At the PBE+rVV10L+U level, CdMnTe2 (Cmmm) ((100)-plane biaxial strain: +2%) shows a magnetic moment of 0.0 μB/atom.

At the AM05 level, La2RuAlO6 (I4/m) (+2.4% uniaxial strain along [001]) shows a magnetic moment of 0.1 μB/atom.

At the DFT-PBEsol level, Pb3SnRu2O9 (P4/mmm) ((100)-plane biaxial strain: +1%) shows a magnetic moment of 0.2 μB/atom.

According to optB88-vdW, Cr2O3 (R-3c) has a magnetic moment of 0.0 μB/atom.

Measurements on unstrained Fe0.75Co0.25 (alloy, Im-3m) find a saturation moment per atom of 2.45 μB (magnetization). According to WC, Fe3Co (Cmmm) (+0.8% strain applied along the [100] axis) has a magnetic moment of 2.2 μB/atom.

At the DFT-PBEsol level, RbKRhF6 (F-43m) (+1.5% uniaxial deformation along [001], cell otherwise fixed) shows a magnetic moment of 0.1 μB/atom.

At the DFT (LDA) level, PtPdNi2 (I4/mmm) shows a magnetic moment of 0.5 μB/atom.

At the DFT (LDA) level, Nd2CuO4 (I4/mmm) (lattice parameters set to Gd2CuO4 values) shows a magnetic moment of 0.8 μB/atom.

Measurements on unstrained FeB (FeB type, Pnma) find a saturation moment per atom of 0.56 μB (bulk magnetic measurements). According to DFT-PBE, β-FeB ((001)-plane biaxial strain: -1%) has a magnetic moment of 0.6 μB/atom.

At the rVV10 level, Re2S2SeTe (P3m1) shows a magnetic moment of 0.1 μB/atom.

According to DFT-PBEsol, Sr3V2O5Br2 (I4/mmm) has a magnetic moment of 0.3 μB/atom.

At the DFT-PBEsol level, NaCl-type GdBi (biaxially strained by +1.6% in the (111) plane, cell otherwise fixed) shows a magnetic moment of 3.5 μB/atom.

Experiment gives unstrained Fe0.5Ni0.5 (alloy, Fm-3m) a saturation moment per atom of 1.56 μB (single crystal, 300 K, disordered, volume magnetization). At the DFT-PBEsol level, NiFe (R-3m) (+1% uniaxial deformation along [0001], cell otherwise fixed) shows a magnetic moment of 1.6 μB/atom.

Experimentally, Fe0.5Co0.5 (Pm-3m) has a saturation moment per atom of 2.42 μB (magnetization). At the DFT-PBEsol level, CoFe (R-3m) shows a magnetic moment of 2.0 μB/atom.

According to DFT (LDA), VWO5 (Pmn21) ((001)-plane biaxial strain: +2.4%) has a magnetic moment of 0.1 μB/atom.

When unstrained Co (close-packed cubic, Fm-3m) is measured, the saturation moment per atom is 1.7 μB. At the DFT-PBE level, fcc Co (+1% strain applied along the [111] axis) shows a magnetic moment of 1.7 μB/atom.

At the DFT-PBE level, KFe2S6 (Fd-3m) (at 2 GPa) (remark: not the ground state) shows a magnetic moment of 0.4 μB/atom.

Experiment gives MnAs (phase not stated) a saturation moment per atom of 1.7 μB (low-temperature saturation value). According to DFT (LDA), MnAs (Pnma) has a magnetic moment of 0.8 μB/atom.

Experimentally, CoPd (Fm-3m) has a saturation moment per atom of 1.16 μB (extrapolated to 0 K and infinite field, magnetic induction). At the PW91 level, CoPd (Pm-3m) shows a magnetic moment of 1.1 μB/atom.

According to DFT-PBE, CuCrAsI (R3m) has a magnetic moment of 0.8 μB/atom.

At the DFT-PBE level, Ti2NbVO8 (C2/m) (external pressure of 1.5 GPa) shows a magnetic moment of 0.2 μB/atom.

According to DFT-r2SCAN, Mn2VP2O9 (I4cm) has a magnetic moment of 0.0 μB/atom.

According to AM05, KCoF3 (P4/mmm) has a magnetic moment of 0.0 μB/atom.

At the DFT-PBE level, CuMnSb (I-4m2) (biaxially strained by +2% in the (001) plane, cell otherwise fixed) shows a magnetic moment of 0.0 μB/atom.